DFT results

CoNiF₄ [Cmmm, No. 65] / MACE-MPA-0 (machine-learned potential) / bulk modulus 95 GPa
CoAgAl₂ [P4/mmm, No. 123], -3.6% biaxial strain in the (001) plane / LDA / net moment 0.00 μB per atom
PbSi₃C₂Ge₂ [P3m1, No. 156] / rVV10 / energy of formation 0.24 eV per atom
Au₂In₃ [C2/m, No. 12], on the lattice of Cu2In3 / PBEsol+D3(BJ) / density of states within about 0.2 eV of the Fermi level 0.330 states/eV per atom
Pb2ZrTiO6 [P4/mmm] / GGA-PBE / energy of formation -2.37 eV per atom
K2SiF6 [Fm-3m] / LDA (remark: without LO-TO splitting) / top optical phonon 747 cm⁻¹ [expt.: highest zone-centre phonon = 740 cm⁻¹ (powder, infrared absorption in Nujol mull)]
ScZn₂Se₃F [P6̄m2, No. 187], at 8 GPa / r²SCAN / volume 16.3 Å³ per atom
GeZrO₃ [Amm2, No. 38] / HSE06@PBE / calculated band gap 3.48 eV
TiSTe, sheet, +1% biaxial strain in its plane / GGA-PBE / lowest optical phonon at the zone centre (negative if imaginary) 110.0 cm⁻¹
Sr₃CaSi₈ [R32, No. 155] / SevenNet-0 (machine-learned potential) / volume 23.0 Å³ per atom
NaAsSe₂ [R3̄m, No. 166] / GGA-PBEsol / bulk modulus 45 GPa
GaAlNP [R3m, No. 160], at 2.5 GPa / r²SCAN+D4 / volume 14.7 Å³ per atom